| compound | space group | system | theory | result | observed |
|---|---|---|---|---|---|
| S2Se2SnTa | - | two-dimensional (2D) nanosheet, isotropic in-plane strain of -1.6% | LDA | mean NN distance 2.497 angstrom; distance between the outermost atomic planes 3.170 angstrom; shortest center-to-vertex distance in the S coordination polyhedron 2.432 angstrom; longest S bond length in the first coordination shell 2.625 angstrom | - |
| Ba2NbO6Sb | Pmm2 | in the unit cell of Pb2SbNbO6 | rev-vdW-DF2 | mean NN distance 2.110 angstrom; average Ba-site bond length (6 nearest neighbors) 2.778 angstrom | - |
| gallium aluminum oxide Ga3AlO6 | Cm | +3% shear deformation between [100] and [010] | GGA-PBE | mean NN distance 1.877 angstrom; shortest center-to-vertex distance in the Al coordination polyhedron 1.888 angstrom; longest Al bond length in the first coordination shell 2.057 angstrom | - |
| barium ruthenium niobium oxide Ba2RuNbO6 | P4/mmm | under biaxial strain of +2.4% in the (110) plane, other dimensions fixed | GGA-PBE | mean NN distance 2.202 angstrom; shortest center-to-vertex distance in the O coordination polyhedron 1.997 angstrom; longest O bond length in the first coordination shell 2.148 angstrom | - |
| barium fluoride (BaF2) | Fm-3m | in the unit cell of SrF2 | GGA-PBE | mean NN distance 2.539 angstrom; average Ba-site bond length (8 nearest neighbors) 2.539 angstrom | - |
| tantalum niobium nitride TaNbN2 | P-6 | under biaxial strain of -1.5% in the (0001) plane, other dimensions fixed | GGA-PBEsol | mean NN distance 2.055 angstrom; shortest center-to-vertex distance in the Nb coordination polyhedron 2.020 angstrom; longest Nb bond length in the first coordination shell 2.145 angstrom | - |
| GeSbScSe5Sn | P3m1 | under biaxial strain of +2% in the (0001) plane, other dimensions fixed | rVV10 | mean NN distance 2.848 angstrom; shortest center-to-vertex distance in the Ge coordination polyhedron 2.844 angstrom; longest Ge bond length in the first coordination shell 2.995 angstrom | - |
| ScBN2 | Pmm2 | on the lattice of AlBN2 | rev-vdW-DF2 | mean NN distance 1.515 angstrom; average Sc-site bond length (3 nearest neighbors) 1.851 angstrom | - |
| lanthanum scandium oxide La3ScO6 | P3m1 | in the unit cell of La3YO6 | GGA-PBEsol | mean NN distance 2.309 angstrom; average Sc-site bond length (4 nearest neighbors) 2.178 angstrom | - |
| Al3In2P3Sb2 | Cm | on the lattice of Al3In2As3Sb2 | GGA-PBEsol | mean NN distance 2.522 angstrom; average P-site bond length (4 nearest neighbors) 2.548 angstrom | - |
| GeSSe | - | sheet | r²SCAN | mean NN distance 2.444 angstrom; distance between the outermost atomic planes 3.016 angstrom; a 3.518 angstrom; unit-cell parameter b 6.068 angstrom; average Ge-site bond length (6 nearest neighbors) 2.483 angstrom | - |
| CHf2N4Nb3 | Cm | +3% shear deformation between [001] and [010] | GGA-PBEsol | mean NN distance 2.170 angstrom; shortest center-to-vertex distance in the N coordination polyhedron 2.154 angstrom; longest N bond length in the first coordination shell 2.367 angstrom | - |
| carbon (C) | R-3m | under biaxial strain of +2.4% in the (0001) plane, other dimensions fixed | rev-vdW-DF2 | mean NN distance 1.458 angstrom; shortest center-to-vertex distance in the C coordination polyhedron 1.458 angstrom; longest C bond length in the first coordination shell 1.458 angstrom | - |
| potassium copper chloride KCuCl2 | P4/mmm | in the unit cell of AgCuCl2 | GGA-PBE | mean NN distance 2.699 angstrom; average K-site bond length (6 nearest neighbors) 2.702 angstrom | - |
| AsBrCuGa | I212121 | +3.38% shear deformation between [100] and [010] | GGA-PBE | mean NN distance 2.434 angstrom; shortest center-to-vertex distance in the As coordination polyhedron 2.346 angstrom; longest As bond length in the first coordination shell 2.442 angstrom | - |
| copper indium gallium oxide Cu2InGaO4 | P-3m1 | under biaxial strain of +2% in the (10-10) plane, other dimensions fixed | GGA-PBE | mean NN distance 1.956 angstrom; shortest center-to-vertex distance in the O coordination polyhedron 1.896 angstrom; longest O bond length in the first coordination shell 2.119 angstrom | - |
| cotunnite-type calcium hydride | Pnma | +4.5% shear deformation between [001] and [100] | GGA-PBE | mean NN distance 2.286 angstrom; shortest center-to-vertex distance in the Ca coordination polyhedron 2.222 angstrom; longest Ca bond length in the first coordination shell 2.667 angstrom | - |
| Ba2InO6P | P4/mmm | in the unit cell of Ba2InVO6 | GGA-PBE | mean NN distance 2.077 angstrom; average P-site bond length (2 nearest neighbors) 1.580 angstrom | - |
| MoSSe | - | two-dimensional (2D) nanosheet | GGA-PBEsol | mean NN distance 2.448 angstrom; distance between the outermost atomic planes 3.336 angstrom; a 3.163 angstrom; average Mo-site bond length (6 nearest neighbors) 2.475 angstrom | - |
| tantalum vanadium selenide TaVSe5 | Pm | under biaxial strain of +2% in the (001) plane, other dimensions fixed | PBE+D3(BJ) | mean NN distance 2.316 angstrom; shortest center-to-vertex distance in the V coordination polyhedron 2.205 angstrom; longest V bond length in the first coordination shell 2.351 angstrom | - |
| titanium hafnium oxide TiHf2O6 | C222 | +3.6% shear deformation between [100] and [010] | GGA-PBEsol | mean NN distance 1.864 angstrom; shortest center-to-vertex distance in the O coordination polyhedron 1.803 angstrom; longest O bond length in the first coordination shell 1.947 angstrom | - |
| Co-Fe compound CoFe | Amm2 | under biaxial strain of +2.4% in the (100) plane, other dimensions fixed | GGA-PBEsol | mean NN distance 2.440 angstrom; shortest center-to-vertex distance in the Co coordination polyhedron 2.440 angstrom; longest Co bond length in the first coordination shell 2.494 angstrom | - |
| tantala (Ta2O5) | Pmm2 | +1.5% shear deformation between [100] and [001] | GGA-PBEsol | mean NN distance 1.932 angstrom; shortest center-to-vertex distance in the Ta coordination polyhedron 1.920 angstrom; longest Ta bond length in the first coordination shell 2.329 angstrom | - |
| PbZrO3 | Amm2 | - | GGA-PBE | mean NN distance 2.113 angstrom; a 4.165 angstrom; unit-cell parameter b 5.926 angstrom; lattice parameter c 6.080 angstrom; average Zr-site bond length (4 nearest neighbors) 2.066 angstrom | a = 4.134, b = 5.89, c = 5.897 Å (diffraction, on the paper's own axes) |
| Sr-Pt-In compound SrPtIn2 | Cmcm | +4.5% shear deformation between [001] and [100] | GGA-PBE | mean NN distance 2.892 angstrom; shortest center-to-vertex distance in the In coordination polyhedron 2.814 angstrom; longest In bond length in the first coordination shell 3.672 angstrom | - |
| sodium strontium yttrium selenide Na3SrYSe4 | P-43m | in the unit cell of Na3CaYSe4 | GGA-PBE | mean NN distance 2.809 angstrom; average Sr-site bond length (4 nearest neighbors) 2.936 angstrom | - |
| tantalum tungsten molybdenum silicide Ta2WMoSi8 | Cmm2 | under biaxial strain of -3% in the (100) plane, other dimensions fixed | GGA-PBE | mean NN distance 2.566 angstrom; shortest center-to-vertex distance in the Si coordination polyhedron 2.551 angstrom; longest Si bond length in the first coordination shell 2.649 angstrom | - |
| NbTaP2 | P-6m2 | -3% uniaxial strain along [1-100], other dimensions held | GGA-PBE | mean NN distance 2.515 angstrom; shortest center-to-vertex distance in the Ta coordination polyhedron 2.516 angstrom; longest Ta bond length in the first coordination shell 2.527 angstrom | - |
| chromium nitride (CrN) | I4/mmm | +2% uniaxial deformation along [001], cell otherwise fixed | GGA-PBEsol | mean NN distance 2.039 angstrom; shortest center-to-vertex distance in the Cr coordination polyhedron 2.039 angstrom; longest Cr bond length in the first coordination shell 2.070 angstrom | - |
| MoSTe3W | P3m1 | under biaxial strain of +2% in the (0001) plane, other dimensions fixed | rev-vdW-DF2 | mean NN distance 2.651 angstrom; shortest center-to-vertex distance in the Mo coordination polyhedron 2.480 angstrom; longest Mo bond length in the first coordination shell 2.747 angstrom | - |
| SSeSn | P63mc | in the unit cell of WSSe | PBE+D3(BJ) | mean NN distance 2.633 angstrom; average Sn-site bond length (6 nearest neighbors) 2.680 angstrom | - |
| CHf4N3 | Cmmm | under biaxial strain of +3% in the (100) plane, other dimensions fixed | r²SCAN | mean NN distance 2.300 angstrom; shortest center-to-vertex distance in the Hf coordination polyhedron 2.290 angstrom; longest Hf bond length in the first coordination shell 2.383 angstrom | - |